Simulation summary

## MnHg2S3 (I-4m2, no. 119), bismuth incorporated on the mercury sublattice (Bi_Hg), site fraction 1/8
r²SCAN results
remark: doubtful: it includes the strain energy of another functional's geometry
ΔE_sub: 1.11 eV

## BiSb3STe3Se2 (Cm, no. 8)
PBE+D3(BJ) results
mean Te–neighbor distance (2 nearest neighbors): 2.954 angstrom
mean Se–neighbor distance (2 nearest neighbors): 2.815 angstrom

## ScNbRu2Si2 (Pmn2_1, no. 31)
r²SCAN+rVV10 results
electronic DOS in a window of about ±0.4 eV centered on the Fermi energy: 0.490 states/eV per atom

## GaAl3As3Sb (Cm, no. 8)
PBE+D3(BJ) results
directional harmonic mean hole mass ⟨1/mh*⟩⁻¹: 0.190 m0

## chalcopyrite CuAlS2 (I-42d), (110) surface, 5.6 Å film
LDA results
electron affinity (EA): 4.66 eV

## rock-salt NbC (Fm-3m, no. 225)
r²SCAN results
remark: doubtful: it includes the strain energy of another functional's geometry
heat of formation: -0.70 eV/atom
experiment: formation enthalpy -33.2 kcal/mol (298 K)

## RuNiSi4(100) surface (C2/m, no. 12), 12.5-Å-thick slab
LDA results
remark: doubtful: it includes the strain energy of another functional's geometry
specific surface energy: 1.60 J/m2

## Hf2ZrTiN4 (Cmmm, no. 65), oxygen incorporated on the nitrogen sublattice (O_N) (next to 4 Hf, 1 Ti and 1 Zr), dopant: O, 25%
PBEsol results
electronic DOS in a window of about ±0.4 eV centered on the Fermi energy: 0.373 states/eV per atom

## TaW3Mo (Fmm2), (010) surface, 6.7 Å film
PBEsol results
E_vac − EF: 4.88 eV

## TaNbCN (R3m, no. 160)
PBEsol results
electronic DOS in a window of about ±0.2 eV centered on the Fermi energy: 0.298 states/eV per atom
mean Fermi velocity ⟨vF⟩: 7.869 10⁵ m/s

## Hg2Zn3S4Se (R3m), (11-20) surface, 5.9 Å film
HSE06 results
IP: 6.50 eV

## InAlPAs (R3m, no. 160), neutral vacant arsenic site (Va_As) (next to 3 Al and 1 In), periodic cell with 32 atoms
PBE results
remark: doubtful: the moment doesn't fit the electron count, so bands are partly filled on this k-mesh
total spin moment per cell: 0.857 Bohr magnetons
largest atomic spin magnetic moment: 0.051 Bohr magnetons

## GeSiN2O (P2_1, no. 4)
LDA results
remark: doubtful: it includes the strain energy of another functional's geometry
heat of formation: -1.35 eV/atom

## AgP2BiSe6 (R-3, no. 148), 2D sheet, 2-layer stack
PBE0@PBE results
remark: doubtful: the k-mesh, or the interpolation on it, may be too coarse
calculated Eg (direct): 3.030 eV
experiment: AgP2BiSe6 (R-3): smallest direct gap 1.67 eV (at 20 K, by thermoreflectance, on a thin flake)

## Sc5In2N7 (C2/m, no. 12), neutral indium antisite on the nitrogen site (In_N) (site 2 of 4), periodic cell with 28 atoms
TPSS results
calculated largest Eg near the Fermi energy: 1.010 eV
calculated highest occupied to lowest unoccupied eigenvalue gap: 0.000 eV

## C15 NaPt2 (Fd-3m, no. 227), strontium incorporated on the sodium sublattice (Sr_Na), site fraction 1/8
SevenNet-l3i5 (machine-learned potential) results
ΔE_sub: -1.98 eV

## Al2GeSiO7(010) surface (Cm, no. 8), 7.8-Å-thick slab
r²SCAN results
calculated band gap: 3.63 eV

## Sc5AlN6 (P2/m)
PBEsol results
calculated highest occupied to lowest unoccupied eigenvalue gap: 0.027 eV

## half-Heusler ZrCoBi(110) surface, 11.0-Å-thick slab
SCAN results
electron affinity (EA): 3.88 eV

## Zr (Cmcm, no. 63), calcium substitutional (Ca_Zr), 3.12% Ca-doped, under -1.5% (10-10) epitaxial strain
PBE results
lattice parameter a: 3.174 angstrom
b-axis length: 5.715 angstrom
cell length c: 5.096 angstrom
⟨d⟩ from the doped site to its 12 NNs: 3.250 angstrom
per-atom volume change ΔV/V0: 0.476 %

## rhombohedral BiAlO3, tin incorporated on the aluminum sublattice (Sn_Al), dopant: Sn, 25%
PBEsol results
lattice parameter a: 5.477 angstrom
cell length c: 13.46 angstrom
⟨d⟩ from the doped site to its 6 NNs: 2.054 angstrom
per-atom volume change ΔV/V0: 6.004 %

## SrPd2Ge2(100) surface (I4/mmm, no. 139), 8.7-Å-thick slab
WC results
electronic DOS in a window of about ±0.2 eV centered on the Fermi energy: 0.585 states/eV per atom

## rutile TiO2(001) surface, 7.4-Å-thick slab
revPBE results
electron affinity (EA): 3.93 eV
experiment: TiO2 (rutile, P42/mnm): electron affinity 3.9 eV (approximate)

## LiAlO2 (P4_12_12, no. 92), neutral aluminum interstitial (Al_i), periodic cell with 32 atoms
HSE06@PBE results
calculated highest occupied to lowest unoccupied eigenvalue gap: 1.197 eV
total spin moment per cell: 1 Bohr magnetons
largest atomic spin magnetic moment: 0.068 Bohr magnetons